DFT results

formula; symmetry; case; functional; remark; result; expt.
Mo2S2SeTe; P3m1; Bi substituting for Te, 1 in 4; PBE+D3(BJ); -; "lattice constant a 3.240 Å; lattice constant c 12.78 Å; mean distance from the doped site to its 3 nearest neighbours 2.890 Å; change in volume per atom 0.067 %"; -
trigonal PbSn₂SSe₂; P3m1; -; MACE-MPA-0 (machine-learned potential); -; formation energy -0.47 eV per atom; -
tetragonal Mo₄CoPtNi₂; P4/mmm; -; DFT (PBEsol); -; "density of states within about 0.4 eV of the Fermi level 0.896 states/eV per atom; spin polarisation near the Fermi level 5.99 %; largest spin moment on one atom 0.773 μB"; -
Pb₃SiC₂; -; neutral Pb on the Si site in a sheet, vs. pure elements, 24 atoms/cell; RPBE; -; formation energy 1.00 eV; -
trigonal TaNbS₂Se₂; P3m1; -; optB88-vdW; doubtful; density of states within about 0.4 eV of the Fermi level 0.669 states/eV per atom; -
Zn4SO3; Pm-3m; -; PET-OMAD-S (machine-learned potential); doubtful: the cell and its end members may not have kept one structure; energy of mixing from ZnO and ZnS in the Fm-3m structure 189.0 meV/atom; -
trigonal TiSiC₂; P3m1; Ta-on-Ti substitution (site 3 of 4), site fraction 1/12; LAK; doubtful: the moment doesn't fit the electron count, so bands are partly filled on this k-mesh; "net spin moment of the cell 0.608 μB; largest spin moment on one atom 0.086 μB"; -
rhombohedral Ti₂FeCoO₆; R3; -; rSCAN; -; largest spin moment on one atom 3.817 μB; -
cubic TiCo₄Al; F4̄3m; Pb-on-Al substitution, site fraction 1/4; DFT-LDA; doubtful; net spin moment of the cell 0.001 μB; -
Zn (zinc metal); -; (101̄0)-oriented film, roughly 12 Å in thickness, outermost Zn sites occupied by Ag; DFT (PBE); -; "mean distance to the nearest neighbour 2.656 Å; height between the outermost atoms 10.01 Å"; -
rhombohedral B₂AsSb(112̄0); R3m; 7.0 Å slab; DFT-LDA; -; electron affinity 4.96 eV; -
tetragonal GaAl₂P₃(100); I4̄m2; 5.8 Å slab; DFT (PBEsol); -; surface energy 1.02 J/m²; -
tetragonal Hf₂TiSiO₈; I4̄m2; -; MACE-MPA-0 (machine-learned potential); -; volume 11.7 Å³ per atom; -
rhombohedral Mg₃HgZn₄S₈; R3m; -; r2SCAN meta-GGA; -; electron effective mass 0.20 electron masses; -
trigonal CaAlAs(112̄0); P3m1; 5.9 Å slab; DFT (PBEsol); -; "mean distance to the nearest neighbour 2.636 Å; distance between the film's outermost nuclei 4.245 Å; shortest distance between two atoms 2.466 Å"; -
monoclinic KSbS₂; C2/c; -; DFT-LDA; -; computed band gap 1.45 eV; band gap = 1.67 eV (polycrystal, 300 K, database entry flagged as not calculated)
orthorhombic NbVO₅; Pnma; -; DFT (PBEsol); -; "lattice constant a 11.90 Å; lattice constant b 5.552 Å; lattice constant c 6.980 Å"; -
tetragonal Sr₂TiSnO₆; P4/mmm; -; DFT (PBEsol); -; "density 5.774 g/cm³; mean distance to the nearest neighbour 2.128 Å; lattice constant a 5.617 Å; lattice constant c 3.991 Å; mean distance from Sr to its 12 nearest neighbours 2.813 Å"; -
orthorhombic Ge₅Si; Imm2; neutral interstitial Si, -0.75% biaxial (001) strain, 54-atom supercell, Ge-rich conditions; DFT-LDA; doubtful: it includes the strain energy of another functional's geometry; formation energy 3.47 eV; -
tetragonal Co₃Ni₃Sb₂; P4mm; -; DFT (PBEsol); -; formation energy -0.09 eV per atom; -
orthorhombic Cs₂HgGeCl₆; Amm2; neutral Cl monovacancy (next to 1 Ge and 1 Hg), vs. pure elements, 30 atoms/cell; DFT (PBEsol); -; formation energy 1.60 eV; -
tetragonal NaS₂ (disodium tetrasulfide); I4̄2d; (110) slab, 3.4 Å slab; HSE06@PBE; -; computed smallest direct gap 3.441 eV; -
In5Ga3Al2Sb10; Pm; -; r2SCAN meta-GGA; -; "density 5.321 g/cm³; mean distance to the nearest neighbour 2.716 Å; lattice constant a 7.779 Å; lattice constant b 4.503 Å; lattice constant c 18.49 Å; β of the conventional cell 98.12 °"; -
alpha-tin(II) oxide; -; two-dimensional structure, 1 ML; DFT-LDA; -; ionization energy 5.67 eV; SnO (P4/nmm): ionisation energy = 4.65 eV (film, p-type, measured in air, photoelectron spectroscopy in air)